Simulation summary

Experiment gives Ge (Fd-3m) a volume of 22.64 Å³/atom (298 K, diffraction). Within Tersoff (force field), α-Ge is found to have an average volume per atom of 22.6 Å^3/atom.
Within PBEsol, orthorhombic Pb3Sn2Se2Te3 in Imm2 is found to have an E_form of -0.39 eV/atom.
In the lab, bulk AlAs (zincblende, F-43m) shows a smallest direct gap of 3.14 eV (300 K, transmission). the WZ AlAs (10-10) surface (thickness t = 6.9 Å) was studied in HSE03, where its computed minimum direct band gap equals 2.232 eV.
beta-InSe was studied in PET-OMat-S+D3(BJ) (machine-learned potential), where its average volume per atom equals 29.5 Å^3/atom.
Within SevenNet-l3i5+D3(BJ) (machine-learned potential), monoclinic Ga6TeSe5 in Cm is found to have a frequency of the lowest Γ-point optical mode (negative values denote imaginary frequencies) of 43.63 cm⁻¹.
The (001) surface of monoclinic HfO2 in P21/c (13.2 Å film) was studied in r2SCAN, where its ionization energy equals 7.36 eV.
Measurements on CdSe (P63mc) find an electron affinity of 4.87 eV (photoemission ionisation energy minus band gap). the zinc blende CdSe (110) surface in F-43m (thickness t = 10.8 Å) was studied in PBE+D4, where its E_vac − E_CBM equals 4.42 eV.
Within PBE+D3(BJ), neutral H in an interstitial position (H_i) in trigonal Mo4SSe7 in P3m1 (36-site supercell) is found to have a largest atomic shift in the host crystal of 0.051 Å.
Within MACE-MPA-0 (machine-learned potential), a neutral Ge-on-Si antisite defect (Ge_Si) (site 2 of 2) in orthorhombic GeSi3O8 in Cmmm (relative to the pure elements, supercell of 24 atoms) is found to have an energy of formation of 3.18 eV.
Hg2TeO4 in P2/c was studied in HSE06@PBE, where its computed band-gap energy equals 1.28 eV.
A neutral Ti monovacancy (V_Ti) (next to 6 N) in tetragonal Ti3HfCN3 in P4/mmm (32-site supercell) was studied in PBE, where its average nearest-neighbor outward relaxation at the defect site equals 0.105 Å and its largest atomic shift in the host crystal equals 0.111 Å.
An isolated sheet of monoclinic WSeS in C2/m (3 ML) was studied in optB86b-vdW, where its E_vac − E_CBM equals 4.05 eV.